Computed values

Ce2NiSi3 (P-6m2), +1.5% uniaxial strain along [11-20] by PBEsol → lattice constant c 7.854 Å, density 6.304 g/cc, mean nearest-neighbour (NN) spacing 2.540 Å, shortest Ce–neighbor distance in the first coordination shell 2.963 Å, longest center-to-vertex distance in the Ce coordination polyhedron 3.111 Å, average transverse strain -0.504 %
ordered RuGe<sub>0.5</sub>Si<sub>0.5</sub> (P2<sub>1</sub>) by PBEsol → min. optical phonon freq. at Γ (imag. as negative) 135.7 cm-1
tetragonal strontium titanate by PBE → volume 12.2 Å³ per atom [experimental value: volume = 11.84 Å³/atom (diffraction)]
ordered Mg<sub>0.75</sub>Cd<sub>0.25</sub>O (Pm-3m) by PET-OMat-S (machine-learned potential) → volume 11.0 Å³ per atom
rock salt cadmium telluride (Fm-3m) by r2SCAN (remark: doubtful: it includes the strain energy of another functional's geometry) → ΔE relative to the ZB phase 169.9 meV/atom
I1 In2 Sb1 (P6<sub>3</sub>mc), under biaxial strain of +2% in the (0001) plane, other dimensions fixed by HSE06 → theoretical E<sub>gap</sub> 1.01 eV
Ba3 O9 Sn1 Ti2 (Cmmm), +1.2% [100] uniaxial strain by PBE (remark: doubtful) → reciprocal of the direction-averaged inverse hole effective mass 1.267 mₑ
Cr2TeO6 (P42/mnm) by MACE-MPA-0 (machine-learned potential) (remark: not the ground state) → volume 10.8 Å³ per atom [experimental value: volume = 10.35 Å³/atom (diffraction)]